DFT results

* AgCu2In5 (Cm, monoclinic), -1.6% (001) biaxial strain: hybrid DFT (HSE06) calculated bandgap energy 0.00 eV
* NbMo2S3Se3 (P3m1, trigonal), uniaxial strain ∥ [1-100]: +1%: r2SCAN+rVV10 DOS within ~0.2 eV of E_F 0.305 states/eV per atom
* Ir2CoRuSi2 (P3m1): DFT (r2SCAN) DOS within ~0.4 eV of E_F 0.617 states/eV per atom
* Cd2SeTe (P4/nmm): r2SCAN+rVV10 DOS within ~0.2 eV of E_F 0.215 states/eV per atom
* B19 TiAu, pressure: 10 GPa: DFT (r2SCAN) DOS within ~0.2 eV of E_F 0.599 states/eV per atom, ⟨v_F⟩ 4.100 10⁵ m/s, spin polarization P close to the Fermi level 34.84 %, maximum spin magnetic moment on a single atom 0.853 μB; vs experiment: TiAu (orthorhombic Pmma) at ambient pressure: ordered moment = 0.15 μB (for Ti, neutron diffraction)
* RuIrNi3Al5 (P4mm, tetragonal), +1% (001) biaxial strain: DFT (r2SCAN) ε_⊥ (normal to the (001) plane) -1.338 %
* PbZn4S5 (I-4m2): PBE0 calculated bandgap energy 2.51 eV
* Zr2Ti4GeAs2 (Amm2, orthorhombic), +2% (001) biaxial strain: DFT (r2SCAN) E_strained − E_unstrained 9.373 meV/atom, mean biaxial stress (tension positive) 4.204 GPa
* enargite (Cu3AsS4): PET-MAD-S 1.6 (machine-learned potential) formation energy from the elements -0.31 eV atom⁻¹; vs experiment: formation enthalpy = -172.2 kJ/mol (powder, 298 K, EMF)
* Ti4InN3 (P63/mmc, hexagonal): AM05 (remark: doubtful: it includes the strain energy of another functional's geometry) formation energy from the elements -1.69 eV atom⁻¹
* PdNb2S6 (C2/m, monoclinic): optB88-vdW DOS within ~0.2 eV of E_F 0.170 states/eV per atom
* In2MnHf2S6 (C2/m, monoclinic): HLE16 maximum spin magnetic moment on a single atom 4.527 μB